Ti3O (P-31c) by rev-vdW-DF2 => volume 13 Å³ per atom [measured: volume = 13.72 Å³/atom (diffraction)]